Calculated properties

Mn-Fe-Ni compound MnFe2Ni2 (No. 107)
functional: MACE-MPA-0 (machine-learned potential)
B0: 129 GPa

marcasite-type RuAs2
functional: DFT (PBEsol)
E_form: -0.42 eV atom⁻¹

Ge4STe3 (No. 6), In replacing Ge (In_Ge) (site 3 of 4), doped with 6.25% In, biaxially strained by +4.5% in the (010) plane ({11-20} in parent hexagonal indices)
functional: rev-vdW-DF2
theoretical ε(lowest unoccupied) − ε(highest occupied): 0.000 eV

rutile HfO2 (No. 136), neutral O vacancy defect (Vac_O), 24-atom cell, Hf-rich growth conditions
functional: DFT (PBE)
remark: doubtful: it includes the strain energy of another functional's geometry
formation enthalpy: 1.59 eV

Sn2Ge3Si3 (P1), Ga substituting for Si (site 4 of 6), 1 in 12
functional: DFT (PBEsol)
average DOS within approximately ±0.4 eV of the Fermi level: 0.119 states/eV per atom

alpha-SnS, 2D sheet, 3 layers thick
functional: DFT-LDA
IP: 4.83 eV
measured: SnS (Pnma): ionisation energy 4.71 eV (single crystal, 300 K, XPS)

Zr4HfC2N3 (No. 12), neutral Zr vacancy defect (Vac_Zr) (site 2 of 2), 30-atom host supercell
functional: DFT (PBE)
mean outward displacement of first-shell atoms from the defect site: 0.123 Å
maximum host-atom displacement: 0.138 Å

hafnium zirconium nitride HfZr2N3 (No. 139), (001)-oriented surface, 20.6 Å thin film
functional: DFT-LDA
average DOS within approximately ±0.2 eV of the Fermi level: 0.351 states/eV per atom

Al5PAs3Sb(010) surface (No. 8), 4.1 Å thin film
functional: HSE06@PBE
IP: 6.05 eV

rhombohedral NbKO3, Ru replacing Nb (Ru_Nb), 1 out of 7
functional: r2SCAN meta-GGA
theoretical max. energy gap near EF: 1.341 eV
theoretical ε(lowest unoccupied) − ε(highest occupied): 1.341 eV

orthorhombic GeS
functional: r2SCAN meta-GGA
remark: doubtful
hole conductivity effective mass (directional harmonic mean): 0.500 m₀
measured: hole mass 1.59 m_e (orthorhombic layered, along b, 77 K, ARPES)

L10 CuNi, Au replacing Cu (Au_Cu), 1 out of 16
functional: DFT (PBE)
remark: doubtful
average DOS within approximately ±0.4 eV of the Fermi level: 1.101 states/eV per atom

zirconium platinum germanide ZrPtGe2 (No. 31), (100)-oriented surface, 4.1 Å thin film
functional: DFT (PBEsol)
surface energy γ: 1.30 J m-2

Ga2Te3 (Cc), (010) surface, 12.9 Å film
functional: HSE06@PBE
theoretical minimum direct band gap: 1.620 eV

1T-SnS2, 2D sheet, 4 layers thick
functional: PBEsol+D3(BJ)
conduction band minimum below the vacuum level: 5.18 eV
measured: SnS2 (P-3m1): electron affinity 4.16 eV (single crystal, 300 K, slight surface contamination, possible band bending, XPS and IPES)

SiC(10-10) surface (No. 194), 9.9 Å thin film
functional: PBE+rVV10L
remark: doubtful: it includes the strain energy of another functional's geometry
surface energy γ: 3.38 J m-2
measured: SiC (hexagonal, P63mc): mean surface energy 3 J/m²

GeC3O8 (C2), Al substituting for C (site 2 of 2), 1 in 6
functional: DFT (PBEsol)
total spin moment ms of the cell: 1 μ_B
largest local spin magnetic moment μ_spin: 0.250 μ_B

scandium tantalum carbide ScTaC2 (No. 166), neutral Ta vacancy defect (Vac_Ta), 28-atom host supercell
functional: optB88-vdW
average DOS within approximately ±0.4 eV of the Fermi level: 0.335 states/eV per atom

lanthanum rhodium indium antimonide LaRh2InSb (No. 107), (100)-oriented surface, 6.6 Å thin film
functional: DFT (PBEsol)
vacuum work function: 3.59 eV

vulcanite CuTe (Pmmn), Bi substituting for Te, 25% Bi
functional: r2SCAN+D3(BJ)
cell parameter a: 3.187 Å
unit cell dimension b: 3.916 Å
unit-cell edge length c: 7.157 Å
mean dopant-site bond length (CN = 4): 2.775 Å
change in average atomic volume: -0.353 %

Nb-V compound NbV (No. 65), (010)-oriented surface, 18.6 Å thin film
functional: DFT (PBE)
theoretical VBM–CBM gap: 0.00 eV

Co-Al compound CoAl (No. 166), (11-20)-oriented surface, 4.1 Å thin film
functional: DFT-LDA
magnetization M: 0.42 μB/atom

NiAgIn (P3m1), (11-20) surface, 6.6 Å film
functional: DFT-LDA
vacuum work function: 4.63 eV

indium gallium zinc oxide InGaZnO4 (No. 160), (11-20)-oriented surface, 6.6 Å thin film
functional: TPSS
theoretical minimum direct band gap: 1.879 eV
measured: bulk InGaZnO4 (R-3m): band gap 3.5 eV (single crystal)